Calculated properties

We ran PBEsol on Si2GeSn (#160) and found that its average volume per atom is 24.0 A^3/atom.
We ran r2SCAN+rVV10 on MgGe5O6 (#25) and found that its average volume per atom is 14.4 A^3/atom.
As measured, SiO2 (P3221) has a volume of 12.57 Å³/atom (diffraction). We ran PBE on SiO2 (P21) and found that its average volume per atom is 15.7 A^3/atom.
We ran MACE-MPA-0 (machine-learned potential) on MoFePt2 (P4/mmm) and found that its average volume per atom is 14.8 A^3/atom.
We ran SevenNet-0 (machine-learned potential) on NiIn2 (#140) and found that its average volume per atom is 19.5 A^3/atom.
When MnFeCo (#42) is calculated with PBE, the average volume per atom is 11.4 A^3/atom.
We ran MACE-MPA-0 (machine-learned potential) on HfNbVTiO8 (Pmmm) and found that its average volume per atom is 11.7 A^3/atom.
When SnSiO4 (#4) is calculated with MACE-MPA-0 (machine-learned potential) (remark: doubtful: it relaxed to a cell whose proportions differ from the given one's by over 8%), the average volume per atom is 17.9 A^3/atom.
When Ag2CuSn (#11) is calculated with SevenNet-0 (machine-learned potential), the average volume per atom is 17.8 A^3/atom.
We ran revPBE on zinc-blende SiGe and found that its average volume per atom is 22.2 A^3/atom.
When YGaAlN3 (P21) is calculated with SevenNet-0 (machine-learned potential), the average volume per atom is 13.1 A^3/atom.
In experiments on HgS (F-43m), the volume is 25.05 Å³/atom (diffraction). We ran PBEsol on beta-mercuric sulfide (#216) and found that its average volume per atom is 25.5 A^3/atom.
When Cd3SSe2 (Immm) is calculated with r²SCAN, the average volume per atom is 22.1 A^3/atom.
When ScGaN2 (#8) is calculated with PET-MAD-S 1.6 (machine-learned potential), the average volume per atom is 12.5 A^3/atom.
When magnesium silicon nitride (MgSiN2) (#160) is calculated with PBE+D3(BJ), the average volume per atom is 10.8 A^3/atom.
We ran PBEsol on GaAlNP (#156) and found that its average volume per atom is 15.2 A^3/atom.